compound, symmetry, system, functional, remark, result, experiment
Hf3TiO8, Immm, -3% uniaxial strain along [100], PBEsol, doubtful, mean electron mass 1.12 electron masses, -
CuCd5O6, "P31m, no. 157", -, PBEsol, -, volume 15.2 Å³ per atom, -
AuSn2, Fm-3m, on the lattice of PtSn2, PBEsol, -, "density of states within about 0.2 eV of the Fermi level 0.489 states/eV per atom; mean Fermi velocity 9.940 10⁵ m/s; Drude plasma energy (mean over directions) 7.921 eV; resistivity times mean free path, ρλ (mean over directions) 8.437 10⁻¹⁶ Ω m²", -
W3Re, P2/m, -, WC, -, theoretical band gap 0.00 eV, "W3Re (A15, Pm-3n): band gap = 0 eV (a metal, no gap)"
Ti2TaAl3, P4/mmm, -, SevenNet-l3i5 (machine-learned potential), without LO-TO splitting, top optical phonon 305 cm⁻¹, -
ZrSeTe, "P-6m2, no. 187", -, vdW-DF, -, energy of formation -1.04 eV per atom, -
PbZnSe2, "Cm, no. 8", -, r2SCAN+rVV10, -, energy of formation -0.54 eV per atom, -
cubic perovskite LaAlO3, -, -, GW (G0W0 from PBE), -, theoretical band gap 4.78 eV, "LaAlO3 (perovskite, R-3c): band gap = 5.6 eV"
Sn5GeSi10, "P2, no. 3", (100) in-plane biaxial strain of -1%, LDA, -, "energy relative to the unstrained cell 1.774 meV/atom; mean in-plane stress, positive in tension -1.212 GPa", -
LaPd2Ge2, "I4/mmm, no. 139", +4.5% shear deformation between [100] and [001], SevenNet-0 (machine-learned potential), -, energy relative to the unstrained cell 3.637 meV/atom; shear stress 1.353 GPa, -
Zr3SiO8, "Immm, no. 71", same cell size and shape as Sn3SiO8, SCAN, -, mean electron mass 1.40 electron masses, -
BiTaSe4, Cm, on the lattice of BiVSe4, PBE, -, density of states within about 0.2 eV of the Fermi level 0.254 states/eV per atom, -
Zr2WSiO8, "R3m, no. 160", -, PBEsol, -, volume 26.0 Å³ per atom, -
Li2Nb2O3S3, "R3, no. 146", -, SevenNet-l3i5 (machine-learned potential), -, elastic constant C11 24.22 GPa; elastic constant C12 76.28 GPa; elastic constant C13 32.82 GPa; elastic constant C33 126.0 GPa; elastic constant C44 6.32 GPa, -
Al2NP, "P3m1, no. 156", -, PET-OMat-S (machine-learned potential), -, shear modulus (Hill average) 48.37 GPa; Young's modulus (Hill average) 125.8 GPa; elastic constant C11 161.4 GPa; elastic constant C12 59.49 GPa; elastic constant C13 76.09 GPa; elastic constant C33 215.6 GPa, -
Sr2LaVO6, "I4/m, no. 87", -, PBE+U, -, lattice constant a 5.856 Å; lattice constant c 8.518 Å, -
baddeleyite-type TiO2, -, (001) in-plane biaxial strain of +1.6%, PBEsol, -, theoretical smallest direct gap 2.227 eV, "unstrained TiO2 (anatase, I41/amd): smallest direct gap = 3.98 eV (experiment quoted from earlier work)"
Li2Mg3As2S, "P4/mmm, no. 123", -, PET-OMAD-S (machine-learned potential), -, elastic constant C44 23.26 GPa, -
Al4N2AsSb, "P-42m, no. 111", -, rSCAN, -, density of states within about 0.2 eV of the Fermi level 0.224 states/eV per atom, -
In2GaN3, P3m1, -, PBEsol, -, volume 14.1 Å³ per atom, -
SbTiNbO6, "P-1, no. 2", -, r²SCAN, -, lattice constant a 4.848 Å; lattice constant b 5.511 Å; lattice constant c 8.640 Å; density 5.376 g/cm³; mean distance to the nearest neighbour 1.903 Å; shortest distance from Ti to its first shell of neighbours 1.792 Å, -
Sn4SiGe3, "P3m1, no. 156", -, LDA, doubtful, density of states within about 0.2 eV of the Fermi level 0.027 states/eV per atom, -
Be2ZnCl6, C222, -, HSE06@PBE, -, theoretical smallest direct gap 6.291 eV, -
MnFe2, "Fmmm, no. 69", -, PBE, -, longest distance from Fe to its first shell of neighbours 2.463 Å, -